DFT results

With PBEsol+DMFT, we obtain for CdSr2MnO5 (Immm, orthorhombic) (remark: not the ground state) a highest long-lived on-site d-electron moment in the paramagnetic (PM) phase of 2.936 μB and a max. instantaneous d moment of 3.141 μB. With PET-MAD-S 1.6 (machine-learned potential), we obtain for In4SeS4 (C2/m, monoclinic) a frequency of the lowest Γ-point optical mode (negative values denote imaginary frequencies) of 61.93 cm-1. When unstrained SiC (phase not stated) is measured, the band gap is 2.86 eV (indirect). With HSE06, we obtain for 21H-SiC (ε_biax = -1.5% in the (0001) plane) a calculated band gap of 2.43 eV. Calculations on Cu3VSSe3 (R3m, rhombohedral) with HSE12s yield a frequency of the lowest Γ-point optical mode (negative values denote imaginary frequencies) of 68.56 cm-1. Calculations on BaSiOSe2 (P2_12_12_1, orthorhombic) with SevenNet-0 (machine-learned potential) yield a formation energy from the elements of -1.86 eV/atom. In the lab, unstrained Pr2O3 (P321) shows a volume of 15.40 Å³/atom (diffraction). With PBEsol, we obtain for Pr2O3 (P-3m1, trigonal) (ε_biax = -3.6% in the (11-20) plane) an atomic volume of 14.0 A^3/atom. With LDA, we obtain for KSbI4 (C2/m) a calculated band gap of 1.47 eV. Calculations on B2 TiRu (Pm-3m, cubic) (strained +4.5% in shear between [110] and [001]) with PBEsol yield a reflectance at 589 nm of 58.76 %, an index of refraction at 589 nm of 5.031, an imaginary part of the refractive index at 589 nm of 3.525, an index of refraction at 193 nm of 0.871 and an imaginary part of the refractive index at 193 nm of 2.646. Calculations on ScPO4 (Cmcm, orthorhombic) with SevenNet-l3i5+D3(BJ) (machine-learned potential) yield a formation energy from the elements of -2.91 eV/atom. With PBEsol, we obtain for Co2Pb3 (P-4c2, tetragonal) (remark: doubtful) a net spin moment of 0.29 μB/atom. Calculations on NaLiRaSnS4 (I-4, tetragonal) with r²SCAN yield an atomic volume of 26.0 A^3/atom. Calculations on NaHSe (P4mm) with M06-HF (remark: doubtful: differences from other cells or methods may come from unequal k-meshes, smearings or other settings) yield a median ħω of optical transitions of 12.06 eV. With rVV10, we obtain for Ge6H12N3OP (R3m, rhombohedral) a calculated smallest direct gap of 2.382 eV. With HSE06, we obtain for GeO (Cmce) a calculated band gap of 2.86 eV. With HSE06, we obtain for Sc2IrNi2Pt (C2/m, monoclinic) a density of states N(E) averaged over approximately EF ± 0.4 eV of 0.618 states/eV per atom. With rVV10, we obtain for NiTeMoO6 (P2_12_12, orthorhombic) (remark: not the ground state) a formation energy from the elements of -1.52 eV/atom.